First-principles data

Measurements on bulk ZrTiO4 (alloy, Pbcn) find a band gap of 3.65 eV (diffuse reflectance at room temperature).
Q: What does DFT-HSE06 give for the (001) surface of ZrTiO4 (space group P2/c) (12.7 Å film)?
A: The calculated smallest direct gap is 3.841 eV.

Q: What does DFT-PBE give for the BaClBr (100) surface (space group P4/nmm, No. 129) (9.9 Å thin film)?
A: The surface energy is 0.1 J/m².

Q: What does DFT-r2SCAN give for Be2ZnF6 (space group C222, No. 21)?
A: The formation energy is -3.1 eV per atom.

Task: estimate the MACE-MPA-0 (machine-learned potential) result for Ti2TaAl3 (space group Pmmm).
Answer: formation energy -0.4 eV per atom

Q: What does DFT-r2SCAN give for the vacancy-ordered double perovskite Cs2MoCl6 (111) surface (6.1 Å thin film)?
A: The ionization energy is 5.5 eV.

Task: estimate the DFT-PBEsol result for the TiMo (010) surface (space group Cmmm, No. 65) (7.0 Å thin film).
Answer: calculated band gap 0.0 eV

Q: What does DFT-PBEsol give for CoNi3GeSi3 (space group Pm, No. 6) (remark: doubtful: the cell and its end members may not have kept one structure)?
A: The energy of mixing from Ni4GeSi3 and Co4GeSi3 in the Pm structure is -14.7 meV/atom.

Task: estimate the DFT-PBE result for vanadium at the Al position in B2 RuAl (1/16 substitution) (remark: doubtful: it includes the strain energy of another functional's geometry).
Answer: substitution energy 0.0 eV

Q: What does DFT-PBEsol give for a neutral B interstitial (B_i) in NbWMoSi6 (space group Fmm2, No. 42) (27-atom cell, μ_i = μ_i(pure element)) (remark: doubtful: it includes the strain energy of another functional's geometry)?
A: The formation energy is 0.9 eV.

Task: estimate the PBE+D3(BJ) result for MgCdZn2S4 (space group P3m1, No. 156).
Answer: hole mass (harmonic mean over directions) 0.526 m_e

Measurements on WS2 (P63/mmc) find a smallest direct gap of 2.0 eV (300 K, A exciton transition energy, exciton binding not added).
Q: What does HSE06@PBE give for 2H-WS2?
A: The calculated smallest direct gap is 2.264 eV.

Task: estimate the DFT-PBE result for the fergusonite YTaO4 (010) surface (space group C2/c, No. 15) (5.5 Å thin film).
Answer: mean distance to the nearest neighbour 1.926 Å, distance between the film's outermost nuclei 4.729 Å and shortest distance between two atoms 1.867 Å

Task: estimate the MACE-MPA-0 (machine-learned potential) result for Cs4NaLiCo2F12 (space group R3m, No. 160) (remark: doubtful: the cell and its end members may not have kept one structure).
Answer: energy of mixing from Cs2NaCoF6 and Cs2LiCoF6 in the R-3m structure 0.032 meV/atom

Task: estimate the DFT-r2SCAN result for a neutral Cr-site vacancy (VCr) in CuCrS2 (space group R3m, No. 160) (+3% biaxial (0001) strain, 28-atom supercell, elemental reference states) (remark: doubtful: it includes the strain energy of another functional's geometry).
Answer: formation energy 3.2 eV

Task: estimate the DFT (LDA) result for the Co3Se4 (001) surface (space group C2/m, No. 12) (5.3 Å thin film).
Answer: work function 5.1 eV

Task: estimate the DFT-PBEsol result for LiAg2NbS4 (space group P-42m).
Answer: elastic Debye temperature 195.6 K